PW91 run on cubic monostrontium ruthenate (Pm-3m, no. 221), at 12 GPa (remark: not the ground state) finished: DOS within ~0.2 eV of EF = 0.536 states/eV per atom, DOS spin polarization near EF = 4.77 %, largest local spin magnetic moment μ_spin = 0.984 Bohr magnetons [experiment: SrRuO3 (Pnma) at ambient pressure: ordered moment = 1.4 μB (for Ru, neutron powder diffraction)]
PBEsol run on monoclinic Sc4InAlN6 (Cm, no. 8), +5.4% shear strain between [100] and [010] finished: average distance from each atom to its closest neighbor = 2.131 Å, shortest center-to-vertex distance in the In coordination polyhedron = 2.189 Å, distance from indium to the furthest atom in its first coordination sphere = 2.379 Å
PBEsol run on trigonal TiAlN2 (P3m1, no. 156) finished: cell volume per atom = 11.2 Å³ per atom
PBEsol run on rhombohedral PtNiO2 (R-3m, no. 166) (remark: not the ground state) finished: density = 11.35 g cm⁻³, average distance from each atom to its closest neighbor = 1.940 Å, lattice parameter along the a axis = 2.846 Å, lattice constant c = 17.89 Å, mean Ni-site bond distance (CN = 6) = 1.929 Å
PBE run on orthorhombic Ta2Nb2C2TeS (Pmm2, no. 25), +2% uniaxial strain along [010] finished: lattice parameter along the a axis = 3.101 Å, b lattice parameter = 3.300 Å, lattice constant c = 11.76 Å, density = 10.09 g cm⁻³, average distance from each atom to its closest neighbor = 2.394 Å, shortest center-to-vertex distance in the C coordination polyhedron = 2.245 Å
PBEsol run on trigonal Cs2PtC2 (P-3m1, no. 164), +4.5% uniaxial strain along [0001] finished: ⟨ε⊥⟩ = -0.806 %
PBEsol run on tetragonal Li2CdTa2O7 (I4/mmm, no. 139) finished: conduction-band effective mass = 0.63 m_0
PET-MAD-S 1.6 (machine-learned potential) run on monoclinic Ga6AsSb5 (Cm, no. 8), +1% biaxial strain in the (001) plane, other dimensions held finished: total energy per atom referenced to zero strain = 2.105 meV per atom, direction-averaged in-plane stress σip (positive for tension) = 1.191 GPa